Calculated properties

| formula | symmetry | functional | remark | calculated band gap [eV] | observed |
|---|---|---|---|---|---|
| LiSb4Sc3 | Pm-3m | DFT-r2SCAN | - | 0.00 | - |
| Hg2LaNaO12Ti4 | Imm2 | r2SCANh | - | 3.04 | - |
| F8SSi | R3m | DFT-HSE06 | - | 7.12 | - |
| As2In3P | I-4m2 | evGW0 | - | 0.73 | As2In3P (alloy, F-43m): band gap 0.7 eV (0 K, transmission edge and photoluminescence) |
| fluorite TiO2 | Fm-3m | DFT-HSE06 | - | 2.63 | TiO2 (phase not stated): band gap 3.2 eV (pure) |
| AgAl3As2Te2 | P-4m2 | DFT-HSE06 | - | 1.53 | - |
| Pt3Rb4S5 | R3c | DFT-HSE06 | - | 2.72 | - |
| γ-BeLi2O4Si | - | DFT-HSE06 | - | 7.69 | - |
| K5LiNa2Si8 | Pbca | DFT-HSE06 | - | 2.21 | - |
| chalcopyrite AgInS2 | - | DFT-HSE06 | - | 1.48 | band gap 1.9 eV (chalcopyrite, direct, at unspecified low temperature, electroreflectance) |
| CuAlGeSiN4 | Pc | DFT-HSE06 | - | 3.12 | - |
| As2Cd3HgIn2S4 | P1 | HSEsol | - | 1.25 | - |
| CaSn2O5 | Cmcm | DFT-HSE06 | - | 3.29 | - |
| AlCuMg2Te4 | I-4 | DFT-HSE06 | - | 2.57 | - |
| Ni2In-type Cs2Pt | P6_3/mmc | DFT-HSE06 | - | 1.12 | - |
| AlIn3Se10Ti2 | Cm | DFT-HSE06 | - | 1.31 | - |
| InMo3Te3 | P63/m | r2SCAN+rVV10 | - | 0.00 | band gap 0 eV (a metal, no gap) |
| IrLaTe | F-43m | DFT-HSE06 | - | 0.35 | - |
| TiMo2 | I4/mmm | DFT-r2SCAN | - | 0.00 | - |
| alpha-CN2Sr | - | HSEsol | - | 4.77 | - |
| ErHgTl | P6_3mc | DFT-r2SCAN | 4f levels left out | 0.00 | - |
| G-La2O7Si2 | - | DFT-r2SCAN | - | 5.54 | - |
| pyrite-type MgTe2 | - | DFT-HSE06 | - | 1.81 | - |
| AsAu2BiSr4 | P4/mmm | DFT-HSE06 | - | 0.40 | - |
| AlB4Ta | P6/mmm | r2SCAN+rVV10 | - | 0.00 | - |
| AlAs4CuSi2 | Pc | DFT-HSE06 | - | 1.36 | - |
| AlIr2Sb3Te2 | Pc | DFT-HSE06 | - | 0.77 | - |
| Ga12NiO19 | P1 | DFT-r2SCAN | - | 1.68 | - |
| Ba3CaTe2S3 | P63/m | r2SCAN+rVV10 | - | 0.43 | - |
| Mg4GeTe5 | R-3m | DFT-HSE06 | - | 1.10 | - |
| K4S2SeZn | P-1 | DFT-HSE06 | - | 2.75 | - |
| MgNi | Fd-3m | DFT-r2SCAN | - | 0.00 | - |